Simulation summary

SbNb2AsO10 (#6)
functional: PBE
average DOS within approximately ±0.4 eV of the Fermi level: 0.103 states/eV per atom

Zr5SiSn3 (P63/mcm)
functional: PBEsol
average DOS within approximately ±0.4 eV of the Fermi level: 0.590 states/eV per atom

Zr2NbN3 (Cmmm)
functional: PBEsol
average DOS within approximately ±0.4 eV of the Fermi level: 0.412 states/eV per atom

WHf3O8 (#21)
functional: LDA
remark: doubtful: a missing or small moment may come from starting with too little spin, or none
average DOS within approximately ±0.4 eV of the Fermi level: 0.545 states/eV per atom

Sn6P3I2Cl (C2/m), at 0.5 GPa
functional: r2SCAN
average DOS within approximately ±0.4 eV of the Fermi level: 0.113 states/eV per atom

Fe (iron) (#225), FM ordering
functional: r2SCAN+rVV10
average DOS within approximately ±0.4 eV of the Fermi level: 0.864 states/eV per atom
spin polarisation near the Fermi level: -69.78 %

Nb5As6 (#193)
functional: r2SCAN
average DOS within approximately ±0.4 eV of the Fermi level: 0.531 states/eV per atom

NbWSe4 (P-3m1)
functional: PBE
average DOS within approximately ±0.4 eV of the Fermi level: 0.378 states/eV per atom

Mn2FeO3 (P-3m1)
functional: PBE
average DOS within approximately ±0.4 eV of the Fermi level: 0.377 states/eV per atom
maximum spin magnetic moment on a single atom: 4.021 Bohr magnetons

MoSTe (P3m1), +1.5% biaxial strain in the (0001) plane
functional: PBE+rVV10L
average DOS within approximately ±0.4 eV of the Fermi level: 0.121 states/eV per atom

ordered W0.5Mo0.5N (#8)
functional: PBE
average DOS within approximately ±0.4 eV of the Fermi level: 0.396 states/eV per atom

VMoO5 (vanadyl molybdate) (#85)
functional: rev-vdW-DF2
average DOS within approximately ±0.4 eV of the Fermi level: 0.223 states/eV per atom
spin polarisation near the Fermi level: 25.16 %
maximum spin magnetic moment on a single atom: 0.606 Bohr magnetons
expt.: ordered moment 0.41 μB (for V, 2 K, neutron powder diffraction)